First-principles data

With DFT-PBE, we obtain for orthorhombic strontium indium sulfide (SrIn2S4) [Cccm] a volume of 26.9 Å³ per atom. Experimentally, SrIn2S4 (Fddd) has a volume of 25.66 Å³/atom (diffraction).
With r²SCAN+rVV10, we obtain for monoclinic RbGaRu2O6 [P21/m] (no spin) a volume of 15.0 Å³ per atom.
With DFT-r2SCAN, we obtain for Rb2BaOsO6 [R-3] a volume of 17.6 Å³ per atom.
Calculations on rhombohedral SrMg(CO3)2 [R-3c] with DFT-r2SCAN yield a volume of 11.5 Å³ per atom.
Calculations on tetragonal UTiSb [P4/nmm] with DFT-PBE yield a volume of 23.1 Å³ per atom.
Calculations on distorted rutile molybdenum dioxide (no spin) with r²SCAN+U yield a volume of 11.0 Å³ per atom. As measured, MoO2 (P21/c) has a volume of 10.83 Å³/atom (diffraction).
With DFT (LDA), we obtain for rhombohedral barium zirconate (BaZrO3) [R-3c] a volume of 14.2 Å³ per atom. Experimentally, BaZrO3 (Pm-3m) has a volume of 14.73 Å³/atom (diffraction).
Calculations on tetragonal iron(II) oxide (FeO) [I41/a] with r²SCAN+U yield a volume of 10.3 Å³ per atom. In the lab, FeO (R-3m) shows a volume of 10.07 Å³/atom (8 K, diffraction).
With DFT-PBE, we obtain for rhombohedral CoMnF6 [R-3] a volume of 12.4 Å³ per atom.
Calculations on trigonal Li2Ra2AcN3 [P3m1] with rev-vdW-DF2 yield a volume of 21.7 Å³ per atom.
Calculations on rhombohedral barium calcium carbonate (BaCa(CO3)2) [R3m] with r²SCAN+rVV10 yield a volume of 13.0 Å³ per atom. Experiment gives BaCa(CO3)2 (P21) a volume of 13.45 Å³/atom (diffraction).
Calculations on triclinic NH4SF3 [P-1] with PBE+D3 yield a volume of 10.6 Å³ per atom.